Computed values

MgAgCsBr4 (P2_1/m)
functional: r2SCAN+rVV10
calculated least direct gap: 3.24 eV

ordered KGa0.5Al0.5Te2 (I-4)
functional: r2SCAN+rVV10
calculated least direct gap: 2.21 eV
calculated band gap with spin-orbit coupling: 1.84 eV

Sr3Ga3Ge2TaO14 (P321)
functional: GW (G0W0 from r2SCAN)
calculated least direct gap: 6.21 eV
quasiparticle weight at valence top: 0.77
quasiparticle weight at conduction bottom: 0.84
calculated band gap with spin-orbit coupling: 6.16 eV
calculated least direct gap with spin-orbit coupling: 6.21 eV

Cr2Na3SbS6 (C2/m)
functional: r2SCAN
calculated least direct gap: 0.72 eV
calculated band gap with spin-orbit coupling: 0.65 eV

SiO2 (I-42d)
functional: GW (G0W0 from r2SCAN)
calculated least direct gap: 9.80 eV
quasiparticle weight at valence top: 0.82
quasiparticle weight at conduction bottom: 0.89
experiment: SiO2 (P42/mnm): optical gap 8.75 eV (single crystal, 290 K, optical absorption threshold)

ZrDy3Rb3S8 (R-3m)
functional: HSE06
remark: 4f levels left out
calculated least direct gap: 2.73 eV

Lu3Ga5O12 (Ia-3d)
functional: HSE06
calculated least direct gap: 5.21 eV
calculated band gap with spin-orbit coupling: 5.16 eV
experiment: optical gap 5.53 eV (295 K, absorption onset)

OsY6I10 (P-1)
functional: HSE06
calculated least direct gap: 0.75 eV
calculated band gap with spin-orbit coupling: 0.66 eV
calculated least direct gap with spin-orbit coupling: 0.73 eV

TiCs2I2Cl4 (I4/mmm)
functional: HSE06
calculated least direct gap: 2.39 eV
calculated band gap with spin-orbit coupling: 2.09 eV
calculated least direct gap with spin-orbit coupling: 2.14 eV

Sr4P2Se (Fd-3m)
functional: HSE06
calculated least direct gap: 1.83 eV
calculated band gap with spin-orbit coupling: 1.82 eV

Bi2CuPtO6 (P21/c)
functional: HSE06
calculated least direct gap: 2.01 eV
calculated band gap with spin-orbit coupling: 1.95 eV

Tl4TeBr2 (I-42d)
functional: HSE06
calculated least direct gap: 1.65 eV
calculated band gap with spin-orbit coupling: 1.20 eV
calculated least direct gap with spin-orbit coupling: 1.38 eV

LiAcPuO5 (C2/c)
functional: HSE06
calculated least direct gap: 2.72 eV

Y2OI3 (C2/m)
functional: r2SCAN+rVV10
calculated least direct gap: 1.04 eV
calculated band gap with spin-orbit coupling: 0.57 eV

Zr2ON2 (P1)
functional: HSE06
calculated least direct gap: 2.94 eV
calculated band gap with spin-orbit coupling: 2.80 eV

V2Nb2SrO11 (R-3m)
functional: HSE06
calculated least direct gap: 3.58 eV
calculated band gap with spin-orbit coupling: 3.54 eV
experiment: V2Nb2SrO11 (Cm): band gap 2.01 eV (powder, UV-vis diffuse reflectance)